compound & space group & system & expt. & method & result \\
\hline
MgAg2GeSe4 & I-4 & -0.8% uniaxial strain along [100] & - & B1WC & computed direct band gap 1.525 eV; total energy per atom referenced to zero strain 0.138 meV per atom; σ (uniaxial, tension positive) -0.207 GPa \\
FrKI2 & R-3m & +3% biaxial strain in the (0001) plane, other dimensions held & - & HSE06 & computed direct band gap 4.452 eV \\
strontium aluminum niobate (Sr2AlNbO6) & Fm-3m & +1% biaxial strain in the (110) plane, other dimensions held & - & HSE06 & computed direct band gap 4.434 eV \\
tetragonal hafnium oxide & - & +2% uniaxial strain along [110] & unstrained HfO2 (monoclinic, P21/c): smallest direct gap = 5.61 eV (powder, 300 K, diffuse reflectance) & LDA & computed direct band gap 4.491 eV \\
In4GaAlAs6 & P3m1 & - & - & HSE06 & computed direct band gap 0.608 eV \\
CdI2-type SiS2 & P-3m1 & +1% uniaxial strain along [11-20] & - & HSE06+D3(BJ) & computed direct band gap 2.845 eV \\
LaAgCdSb2 & P3m1 & at 1 GPa & - & r²SCAN & computed direct band gap 0.872 eV \\
Rb2CuAuC4 & Pmmm & at 0.5 GPa & - & evGW@r2SCAN & computed direct band gap 3.747 eV \\